Zr₁₂Al₅InN₆ [P6̄2m, hexagonal] by DFT (PBEsol) => electronic density of states near the Fermi level (within about 0.4 eV) 0.380 states/eV per atom
Mg₄Pd₃Cu [Pmmm, orthorhombic] by PET-MAD-S 1.6 (machine-learned potential) => average volume per atom 15.6 A^3/atom
Pb₂Cd₃S₄Se [R3m, rhombohedral] by PET-MAD-S 1.6 (machine-learned potential) => average volume per atom 29.6 A^3/atom
Cd3ZnSe2Te2 [R3m] by PET-OMat-S (machine-learned potential) => incompressibility 40 GPa
Rh2ZnPdBi8 [Pmmm] by hybrid DFT (HSE06) (remark: doubtful: it includes the strain energy of another functional's geometry) => energy difference ΔE with respect to the I4/mmm ordered configuration 4.794 meV atom⁻¹
C₁₅H₇Cl₂N₄O₂ [P2₁/c, monoclinic], pressure: 0.5 GPa by rVV10 (remark: without LO-TO splitting) => highest-frequency Γ mode without LO–TO splitting 3180 cm^-1
CuFeBr2I2 [P1], +2% biaxial strain in the (010) plane by hybrid DFT (HSE06) (remark: doubtful) => electron band mass 8.12 m0
ordered Cu₂GeSe₁.₅S₁.₅ [Pm, monoclinic] by DFT (LDA) (remark: doubtful: it includes the strain energy of another functional's geometry) => E − E(Pmm2 order, 56% unlike pairs) 126.6 meV atom⁻¹
CuAg₅Sn₂ [Pm, monoclinic] by DFT (r2SCAN) => average volume per atom 18.1 A^3/atom
CrCd3 [Pm-3m] by DFT (LDA) (remark: not the ground state; doubtful: it includes the strain energy of another functional's geometry) => heat of formation 0.40 eV atom⁻¹
GeHfO₃ [R3m, rhombohedral] by hybrid DFT (HSE06) => unit cell dimension a 5.753 Å, unit-cell parameter c 7.286 Å, volumetric mass density 7.136 g/cm^3, nearest-neighbor distance averaged over all atoms 1.978 Å
CuSiP₂ [I4̄2d, tetragonal], under uniaxial strain of -2.4% in the [100] direction by SG4 => average volume per atom 17.4 A^3/atom
LaHI₂ [P6₃/mmc, hexagonal] by HSE06+D3(BJ) => calculated minimum direct energy gap 4.024 eV
Nb₂Ni₂Zn₃ [C2/m, monoclinic], under uniaxial strain of +2% in the [010] direction by DFT (r2SCAN) => calculated bandgap 0.00 eV
CsLaCdSe3 [Cmcm] by DFT (r2SCAN) => electron band mass 0.29 m0
ordered CsBaAs₀.₅Sb₀.₅ [P4mm, tetragonal] by SevenNet-0 (machine-learned potential) (remark: doubtful: it relaxed to a cell whose proportions differ from the given one's by over 8%) => lowest zone-center optical phonon frequency (negative if imaginary) 31.20 cm^-1
Fe₅Pt₄Ni [Pmmm, orthorhombic] by HSEsol => calculated bandgap 0.00 eV
C14H4S12 [P-1] by r2SCAN+rVV10 => average volume per atom 15.0 A^3/atom [measured: volume 15.67 Å³/atom (292 K, diffraction)]
SbSe2 [R-3m] by HSE06+D3(BJ) => electronic density of states near the Fermi level (within about 0.2 eV) 0.488 states/eV per atom
Nb₅MoSi₂ [P4̄m2, tetragonal] by DFT (PBEsol) => electronic density of states near the Fermi level (within about 0.2 eV) 0.976 states/eV per atom
Os₂Au₅Si [Pbam, orthorhombic], cell parameters taken from Fe₂Au₅Si by HISS => calculated bandgap 0.00 eV
ordered AlP₀.₅As₀.₅ [P4/mmm, tetragonal] by GFN1-xTB (tight binding) => lowest zone-center optical phonon frequency (negative if imaginary) 75.50 cm^-1
La₂AgHg [Fm3̄m, cubic] by SG4 (remark: doubtful) => electronic density of states near the Fermi level (within about 0.2 eV) 1.163 states/eV per atom
La₆BiSbS₆ [Cm, monoclinic] by MACE-MPA-0 (machine-learned potential) => heat of formation -1.84 eV atom⁻¹